r2SCANh predicts that monoclinic Li4Ca2MgSi2N6 (space group C2/m) has a volume of 10.6 Å³/atom. r2SCAN+rVV10 gives NaCl-type HgPo a volume of 29.8 Å³/atom. Experiment gives it a volume of 30.52 Å³/atom (diffraction). r2SCAN+U predicts that monoclinic FePO4·H2O (space group C2/c) has a volume of 9.8 Å³/atom. r²SCAN predicts that monoclinic Sc5HfN4 (space group C2/m) has a volume of 13.9 Å³/atom. r²SCAN gives tetragonal Li2MgTiO4 (space group I-4m2) a volume of 8.9 Å³/atom. GGA-PBEsol gives antiperovskite Cr3GaN (space group Pm-3m) a volume of 10.8 Å³/atom. r2SCAN+rVV10 predicts that Ti2AlSi3 (space group Amm2) has a volume of 14.4 Å³/atom. r2SCAN+rVV10 predicts that orthorhombic ScAsTe (space group Pnma) has a volume of 22.2 Å³/atom. r²SCAN gives tetragonal Fe6Ga2C (space group P4/mmm) a volume of 11.6 Å³/atom. DFT-LDA predicts that rhombohedral HfSBr (space group R3m) has a volume of 21.7 Å³/atom. HSE predicts that orthorhombic CaTi2SnO6 (space group Pmc21) has a volume of 11.9 Å³/atom. r²SCAN predicts that tetragonal NdPd2Sn2 (space group P4/nmm) has a volume of 22.2 Å³/atom. r²SCAN predicts that rhombohedral BaSb3O6 (space group R-3) has a volume of 17.2 Å³/atom. r2SCANh gives CdAlBiTe (space group Pca21) a volume of 33.3 Å³/atom. HSE predicts that tetragonal CuCd2GaTe4 (space group I-42m) has a volume of 31.4 Å³/atom. HSE gives tetragonal La2SnSe (space group I41/amd) a volume of 32.0 Å³/atom. r²SCAN predicts that tetragonal Ti5Nb3 (space group P4/mmm) has a volume of 17.8 Å³/atom. GGA-PBEsol gives rhombohedral Ga3O3N (space group R-3m) a volume of 10.3 Å³/atom. r²SCAN gives tetragonal CuHg2AlSe4 (space group I-4) a volume of 25.2 Å³/atom. r2SCAN+rVV10 gives tetragonal KAu4Ga4 (space group P42/nmc) a volume of 20.3 Å³/atom. r²SCAN gives Ti2CuIn (space group P4/mmm) a volume of 16.8 Å³/atom. r2SCAN+rVV10 gives monoclinic ordered BeTe0.6Se0.4 (space group C2) a volume of 20.2 Å³/atom. r²SCAN predicts that orthorhombic NaAuGe (space group Imm2) has a volume of 20.1 Å³/atom. In experiments on NaAuGe (Imm2), the volume is 20.09 Å³/atom (diffraction). GGA-PBEsol gives hexagonal LiAcBi (space group P-6m2) a volume of 28.9 Å³/atom. r²SCAN gives Ca2PtAg (space group P21/m) a volume of 24.4 Å³/atom. r2SCAN+U predicts that Fe19Si12O48 (space group P-1) has a volume of 11.0 Å³/atom. r²SCAN predicts that hexagonal KZnP (space group P63/mmc) has a volume of 24.1 Å³/atom. As measured, KZnP (P63/mmc) has a volume of 24.48 Å³/atom (diffraction). r2SCAN+U predicts that monoclinic Ba6Y2Fe4O15 (space group P2/c) has a volume of 16.5 Å³/atom. r²SCAN gives hexagonal Y3SnN2 (space group P63/mmc) a volume of 18.7 Å³/atom. r²SCAN predicts that monoclinic Y2MnFeO6 (space group P21/c) has a volume of 11.2 Å³/atom. vdW-DF-cx gives trigonal SiTe2 (space group P-3m1) a volume of 26.8 Å³/atom. r2SCAN+rVV10 gives BeGeSb2 (space group I-42d) a volume of 25.1 Å³/atom.